First-principles data

Li-Zn compound Li3Zn in P4/mmm, no. 123
functional: r2SCAN
volume: 17.3 Å³ per atom

Hf2InC MAX phase in P63/mmc
functional: vdW-DF-cx
volume: 17.3 Å³ per atom

scandium indium nitride (ScIn2N3) in P3m1, no. 156
functional: PBEsol
volume: 15.0 Å³ per atom

CO2 in Pnma, at 3 GPa
functional: r2SCAN+D3(BJ)
volume: 11.7 Å³ per atom
observed: CO2 (Pa-3) at ambient pressure: volume 14.82 Å³/atom (150 K, diffraction)